{"compound": "TlYSnS3", "space_group": "P3m1", "method": "r²SCAN", "computed band gap [eV]": 0.75}
{"compound": "Pb2HfGeO6", "space_group": "Fm-3m", "method": "r²SCAN", "computed band gap [eV]": 3.16}
{"compound": "beta-magnesium silver antimonide", "method": "r2SCAN+rVV10", "computed band gap [eV]": 0.00, "lab value": "MgAgSb (I-4c2): band gap 0.16 eV (estimate from experiment)"}
{"compound": "NaNH2 (sodium amide)", "space_group": "P4222", "method": "HSE", "computed band gap [eV]": 3.43}
{"compound": "Rh3Hg4Tl2", "space_group": "I4/mcm", "method": "HSE", "computed band gap [eV]": 0.00}
{"compound": "TlPaSe3", "space_group": "P63mc", "method": "r2SCAN+rVV10", "computed band gap [eV]": 0.73}
{"compound": "Tl2Pt3S4", "space_group": "Fmmm", "method": "r²SCAN", "computed band gap [eV]": 0.71}
{"compound": "K2MnS2", "space_group": "Ibam", "method": "HSE", "computed band gap [eV]": 3.55}